| crystal | space group | case | observed | theory | remark | result |
|---|---|---|---|---|---|---|
| AlLa4SbSe2 | #10 | - | - | PBEsol | - | average DOS within approximately ±0.2 eV of the Fermi level 0.508 states/eV per atom; Hill-averaged shear modulus GH 27.71 GPa; E_Hill 72.26 GPa; Poisson's ratio νH in the Hill approximation 0.304; isotropic aggregate VP 4.055 km/s; transverse acoustic velocity vT in polycrystalline form 2.153 km/s |
| PbScAuSe3 | P21/m | - | - | HSE06 | - | calculated minimum direct band gap 0.911 eV |
| SnHfS2Te2 | #164 | +1% (0001) biaxial strain | - | r2SCAN+D3(BJ) | - | strain perpendicular to the (0001) plane -0.718 % |
| Hf2ZrSnS8 | P1 | P1 order | - | N12 | doubtful: it includes the strain energy of another functional's geometry | E_f -1.15 eV atom⁻¹ |
| InGa6P6Sb | #160 | - | - | PBEsol | - | calculated Eg 0.00 eV |
| NiMnFe2Ge8 | #71 | - | - | PBEsol | - | E_f -0.05 eV atom⁻¹ |
| Ni3PtFe2 | #123 | - | - | PET-OMat-S (machine-learned potential) | without LO-TO splitting | maximum zone-center phonon frequency (no LO-TO splitting) 271 cm⁻¹ |
| AlW2Ta | #225 | fixed TaW2Cu cell | - | PBEsol | - | average DOS within approximately ±0.2 eV of the Fermi level 0.863 states/eV per atom; average electron speed at the Fermi level 4.617 10⁵ m/s |
| Hg2PbMg2Te5 | #160 | - | - | MGGAC | - | calculated Eg 1.14 eV |
| YAgS2O8 | #12 | - | - | revTPSS | - | median energy of optical transitions 10.96 eV |
| AuYSrS3 | #63 | - | - | MACE-MPA-0+D3(BJ) (machine-learned potential) | - | volume 22.0 A^3/atom |
| Nb3Sb | #223 | uniaxial strain ∥ [001]: +1% | unstrained Nb3Sb (Pm-3n): volume = 18.24 Å³/atom (diffraction) | PBEsol | - | volume 18.0 A^3/atom |
| C8H6N2S6 | #14 | - | - | r2SCAN+D3(BJ) | - | calculated Eg 0.63 eV |
| Sn3Cu2Ni2 | #38 | - | - | PBEsol | - | softest optical mode frequency at q = 0 (negative if unstable) 58.92 cm⁻¹ |
| Al5CuAg2 | #65 | - | - | PET-MAD-S 1.6 (machine-learned potential) | without LO-TO splitting | maximum zone-center phonon frequency (no LO-TO splitting) 370 cm⁻¹ |
| Ir5Au | Cmmm | - | - | AM05 | - | average DOS within approximately ±0.2 eV of the Fermi level 1.303 states/eV per atom |
| Ba2RuPdZn | Imm2 | on the lattice of Ca2RuPdZn | - | WC | - | average DOS within approximately ±0.2 eV of the Fermi level 0.337 states/eV per atom |
| Ca3SeTe2 | #164 | - | - | RPA@r2SCAN | - | E_f -2.01 eV atom⁻¹ |
| Hf3Co2NiSi3 | P3m1 | - | - | MACE-MPA-0 (machine-learned potential) | - | softest optical mode frequency at q = 0 (negative if unstable) 62.95 cm⁻¹ |
| Cs2SO3 | #164 | - | Cs2SO3 (phase not stated): formation enthalpy = -1134.7 kJ/mol, or -1.9601 eV/atom (single crystal, 298 K) | PBEsol | - | E_f -1.81 eV atom⁻¹ |
| Ta2YLaO8 | #5 | -1% (001) biaxial strain | - | PBEsol | doubtful | harmonic mean of the directional hole effective masses 2.188 m₀ |
| CoBaO2 | #67 | - | - | AM05 | doubtful: it includes the strain energy of another functional's geometry | E_f -1.68 eV atom⁻¹ |
| Al4CoU | #189 | uniaxial strain ∥ [0001]: +2% | unstrained Al4CoU (P-62m): volume = 16.61 Å³/atom (293 K, diffraction) | r2SCAN | doubtful | volume 16.6 A^3/atom |
| Cu2Sc2Ba3O5S2 | #139 | -1% (110) biaxial strain | unstrained Cu2Sc2Ba3O5S2 (I4/mmm): a = 4.145, c = 27.124 Å (synchrotron powder XRD) | r2SCAN | - | lattice parameter along the a axis 4.138 Å; lattice parameter c 26.92 Å; ρ 5.570 g/cc; mean NN distance 2.304 Å; minimum distance from Ba to its nearest neighbors 2.676 Å; maximum first-shell Ba–neighbour separation r_max 3.063 Å |
| C8H32B6CrO2 | #14 | at 6 GPa | C8H32B6CrO2 (P21/c) at ambient pressure: volume = 8.84 Å³/atom (193 K, diffraction) | rVV10 | not the ground state; doubtful: the run may have ended in a false, metastable or unconverged electronic or spin state | volume 6.5 A^3/atom |
| Pd3Ni3Co2 | #10 | uniaxial strain ∥ [010]: +2% | - | BEEF-vdW | - | net magnetization 0.82 μB/atom |
| BiIn2Sb | #11 | - | - | HSE12s | doubtful | average DOS within approximately ±0.2 eV of the Fermi level 0.175 states/eV per atom |
| Sn3Ta2S2Se8 | #156 | - | - | rev-vdW-DF2 | - | volume 24.0 A^3/atom |
| CuMo6Ti5 | #71 | - | - | MACE-MPA-0 (machine-learned potential) | - | E_f 0.04 eV atom⁻¹ |
| Zn8Se3Te5 | #156 | - | - | HSE06 | - | calculated minimum direct band gap 1.510 eV |
| B8P6SbAs | Amm2 | - | - | DD-RSH-CAM | - | calculated Eg 1.72 eV |
| AuK5Cl4 | #12 | - | - | r2SCAN-L | - | harmonic mean of the directional hole effective masses 2.399 m₀ |